Task: estimate the GGA-PBEsol result for Na2Ge2Se5 (#63) (-1.6% [010] uniaxial strain).
Answer: calculated E_g^dir 1.568 eV

Q: What does SCAN give for BaSnHfZrO6 (#160)?
A: The calculated E_g^dir is 3.745 eV.

Task: estimate the GW (G0W0@PBE) result for InAl2P3 (#156) (at 8 gigapascals).
Answer: calculated E_g^dir 2.901 eV

Task: estimate the r²SCAN result for LiScS2 (R-3m) (-3% biaxial strain in the (0001) plane, other dimensions held).
Answer: calculated E_g^dir 2.752 eV

Task: estimate the PBE0@PBE result for GeSi7C8 (#8) (using the SnSi7C8 cell parameters).
Answer: calculated E_g^dir 3.850 eV

Task: estimate the B3LYP result for cubic perovskite barium titanium oxide.
Answer: calculated E_g^dir 3.523 eV
Measurements on it find a band gap of 3.41 eV (thermal gap from high-temperature equilibrium conductivity (above 600 C), conductivity minimum vs PO2).

Task: estimate the GGA-PBEsol result for Ba2TiOF6 (#9).
Answer: calculated E_g^dir 3.978 eV

Q: What does HSE06@PBE give for Sb4S3Se3 (#26) (remark: doubtful: the step to a band edge, which was taken from another method's bands, may not hold here)?
A: The calculated E_g^dir is 1.412 eV.
When Sb4S3Se3 (alloy, Pnma) is measured, the band gap is 1.33 eV (nanostructure, optical absorption).

Task: estimate the HSE06@PBE result for BeBr2 (Ibam) (-2.4% uniaxial strain along [001]).
Answer: calculated E_g^dir 6.664 eV

Task: estimate the PBE0 result for YYbAl2O6 (#164) (under +2.4% shear between [1-100] and [0001]) (remark: 4f levels left out).
Answer: calculated E_g^dir 6.484 eV

Task: estimate the LDA result for Ga3AlP3As (R3m) (+2% biaxial strain in the (0001) plane).
Answer: calculated E_g^dir 0.962 eV

Q: What does GW (G0W0@PBE) give for orthorhombic germanium(II) sulfide (#62) (+2.4% (100) biaxial strain)?
A: The calculated E_g^dir is 1.929 eV.
Experimentally, unstrained GeS (Pnma) has a smallest direct gap of 1.6 eV (single crystal, room-temperature absorption).

Task: estimate the HSE06@PBE result for strontium zirconium oxide (#221) (at 20 gigapascals).
Answer: calculated E_g^dir 5.617 eV

Q: What does HSE06@PBE give for jadeite (NaAlSi2O6) (+1.5% (001) biaxial strain)?
A: The calculated E_g^dir is 7.235 eV.

Task: estimate the GGA-PBEsol result for LuTaO4 (Pmn21).
Answer: calculated E_g^dir 4.441 eV

Task: estimate the HSE06@PBE result for Ga3B3N5As (#8).
Answer: calculated E_g^dir 1.527 eV

Task: estimate the GW (G0W0@PBE) result for Hf3S4Se2 (P-3m1) (+2% biaxial strain in the (0001) plane).
Answer: calculated E_g^dir 1.990 eV

Q: What does LDA give for SnMoS4 (P-6m2) (remark: doubtful: the gap is so narrow that the bands may be crossed or inverted)?
A: The calculated E_g^dir is 1.151 eV.

Q: What does PBE0 give for In2GaAlSb4 (#115) (+2% [001] uniaxial strain)?
A: The calculated E_g^dir is 1.256 eV.

Task: estimate the GW (G0W0@PBE) result for scandium orthoniobate (#115).
Answer: calculated E_g^dir 3.246 eV
In experiments on ScNbO4 (P2/c), the optical gap is 4.8 eV (from a fit with excitons, not a Tauc plot, at room temperature, by diffuse reflectance, on a powder).

Q: What does GGA-PBE give for magnesium sulphide (#186)?
A: The calculated E_g^dir is 3.380 eV.

Task: estimate the HSE03 result for Mg2CdZnO4 (#123).
Answer: calculated E_g^dir 3.744 eV

Q: What does GGA-PBE give for Pb2TiSnO6 (#123)?
A: The calculated E_g^dir is 1.852 eV.

Q: What does HSE06@PBE give for LiAgAu2I8 (#2) (remark: doubtful: the step to a band edge, which was taken from another method's bands, may not hold here)?
A: The calculated E_g^dir is 1.034 eV.